GeSiN2O (No. 8) / PBEsol / volume 12.8 Å³ per atom
vacancy-ordered double perovskite Cs2WCl6 (Fm-3m) / r²SCAN / density 4.034 g/cm³ / mean distance to the nearest neighbour 2.661 Å / lattice constant a 10.29 Å / mean distance from the W site to its 6 nearest neighbours 2.380 Å [measured: a = 10.245 Å (293 K, diffraction)]
aluminum tantalate (No. 115) / PBEsol / lowest optical phonon at the zone centre (negative if imaginary) -59.78 cm⁻¹ / mean electronic relative permittivity 5.427
La4CuAlO8 (C2/m), +1.2% biaxial strain in the (010) plane / PBEsol / volume 13.5 Å³ per atom